Computed values

- Ga1 N1 V2 Zr1 [Cmcm]: PBEsol near-Fermi-level density of states (DOS, window half-width ≈ 0.4 eV) 0.753 states/eV per atom, shear modulus (VRH average) 74.70 GPa, E<sub>Hill</sub> 194.7 GPa, ω<sub>max</sub>(Γ) of the simulation cell 610.0 cm^-1, ΔE<sub>mix</sub> vs. Cmcm Zr<sub>3</sub>GaN and Cmcm V<sub>3</sub>GaN 85.47 meV/atom, Voigt-Reuss-Hill Poisson ratio ν<sub>VRH</sub> 0.303
- Ce1 La1 Ni2 O6 [R32]: r2SCAN calculated energy band gap 0.00 eV
- Cu1 Mg1 Ru1 Sc1 [F-43m]: PBEsol intrinsic resistivity at 300 K 14.0 μΩ cm
- Mo1 Pd1 Ta4 [P4/mmm]: PBEsol near-Fermi-level density of states (DOS, window half-width ≈ 0.2 eV) 0.894 states/eV per atom, shear modulus (VRH average) 65.89 GPa, E<sub>Hill</sub> 180.2 GPa, c<sub>11</sub> 305.6 GPa, c<sub>12</sub> 202.5 GPa, c<sub>13</sub> 191.6 GPa
- Ga3 Ge2 Mg3 Ru1 [P-62m]: r2SCAN+SOC cell volume per atom 17.2 Å3/atom
- Se3 Sn2 Te1 Zn2 [Cm]: HSE06 calculated energy band gap 0.88 eV
- Ba1 Ca1 F8 Sn1 [Cm]: MS1 ΔE<sub>mix</sub> vs. C2/m Ca<sub>2</sub>SnF<sub>8</sub> and C2/m Ba<sub>2</sub>SnF<sub>8</sub> 18.71 meV/atom
- Cu3AsSe4 [I-42m]: LDA ΔE<sub>f</sub> -0.01 eV atom⁻¹ [measured: formation enthalpy = -150 kJ/mol (at 298 K, by electromotive force measurements)]
- Cs2 F6 K1 Sb1 [Fm-3m]: PBE0 calculated energy band gap 6.08 eV
- Ir3 Ti1 [P6<sub>3</sub>/mmc]: MACE-MPA-0 (machine-learned potential) shear modulus (VRH average) 137.7 GPa, E<sub>Hill</sub> 359.5 GPa, c<sub>11</sub> 550.5 GPa, c<sub>12</sub> 223.6 GPa, c<sub>13</sub> 185.1 GPa, c<sub>33</sub> 493.4 GPa
- Hg4 S3 Te1 [Cm]: PBEsol ΔE<sub>f</sub> -0.16 eV atom⁻¹
- Cd1 Cu2 Se4 Si1 [I-42m]: r2SCAN lowest optical phonon frequency at Γ (imaginary shown as negative) 46.77 cm^-1, direction-averaged lattice contribution to the thermal conductivity at 300 K 3.446 W/mK, lattice thermal conductivity perpendicular to the c axis at 300 K 3.646 W/mK, lattice contribution to the c-axis thermal conductivity at 300 K 3.045 W/mK, isotopically pure lattice thermal conductivity κ<sub>pure</sub> at 300 K, averaged over x, y and z 3.477 W/mK
- antiperovskite Mg3NAs [Pm-3m]: PBEsol0 calculated energy band gap 3.00 eV
- Br6 Pb2 Sn1 [R-3m]: rVV10 directionally averaged hole effective mass (harmonic mean) 2.264 m_0, shear modulus (VRH average) 7.57 GPa, E<sub>Hill</sub> 20.00 GPa, c<sub>11</sub> 32.42 GPa, c<sub>12</sub> 13.77 GPa
- ZnTe [F-43m], +4.5% shear strain between [001] and [110]: PBEsol (remark: doubtful) static dielectric constant ε<sub>0</sub> 11.6 [measured: unstrained ZnTe (F-43m): static permittivity = 10.1 (300 K)]
- I1 Na1 O6 Sr2 [R-3]: HSE06+BSE binding energy of the lowest Q = 0 exciton 1.604 eV, n<sub>BSE</sub>(589 nm) 1.882
- Ca1 N2 Sn1 [P4/nmm]: LDA effective mass of electrons 0.23 m_0
- Al3 As2 In1 P2 [R3m], (0001) plane strained biaxially by +1%: r2SCAN+D3(BJ)-ATM calculated energy band gap 1.72 eV
- TaRuAs [F-43m]: PBEsol (remark: without LO-TO splitting) highest phonon wavenumber at q = 0 (without LO–TO splitting) 247 cm^-1
- Be4 Ge1 Sn1 [R-3m]: PBEsol (remark: without LO-TO splitting) highest phonon wavenumber at q = 0 (without LO–TO splitting) 490 cm^-1
- Br5 Cl1 Cs2 Pb1 [I4mm]: BLYP (remark: doubtful: it includes the strain energy of another functional's geometry) ΔE<sub>f</sub> -1.19 eV atom⁻¹
- Ba2AsCl [P4/mmm]: PET-MAD-S 1.6 (machine-learned potential) shear modulus (VRH average) 21.93 GPa, E<sub>Hill</sub> 54.00 GPa, c<sub>11</sub> 57.22 GPa, c<sub>12</sub> 25.27 GPa, c<sub>13</sub> 8.24 GPa, c<sub>33</sub> 107.2 GPa
- tetragonal lead titanate, +1.5% [110]/[001] shear strain: HSE06 calculated energy band gap 3.21 eV
- LaCuOSe (lanthanum copper oxyselenide) [P4/nmm]: r2SCAN cell volume per atom 18.1 Å3/atom [measured: volume = 18.19 Å³/atom (diffraction)]
- Ba1 Bi2 Ca1 Zn1 [Cmc2<sub>1</sub>], (001) plane strained biaxially by +0.5%: HSE06 calculated energy band gap 0.42 eV
- Ag3 Al2 Ca1 [Cmmm]: optB88-vdW ΔE<sub>f</sub> -0.32 eV atom⁻¹
- B1 Co3 Hf1 [Pm-3m]: PBEsol cell volume per atom 11.1 Å3/atom
- Ga1 Ge1 Mn1 [P4/nmm], (100) plane strained biaxially by -3.6%: PBEsol cell volume per atom 13.9 Å3/atom
- Ag1 Bi1 S1 Se1 [P3m1]: r2SCAN+SOC ΔE<sub>f</sub> -0.24 eV atom⁻¹
- Ge5 Pb3 [Amm2]: SCAN near-Fermi-level density of states (DOS, window half-width ≈ 0.2 eV) 0.180 states/eV per atom
- Ag2Ga2SSe3 [C2], +0.8% biaxial strain in the (001) plane: PBEsol lowest optical phonon frequency at Γ (imaginary shown as negative) 25.53 cm^-1
- Ga3 In3 P4 Sb2 [P3m1], +3% [11-20]/[1-100] shear strain: PBEsol lowest optical phonon frequency at Γ (imaginary shown as negative) 25.06 cm^-1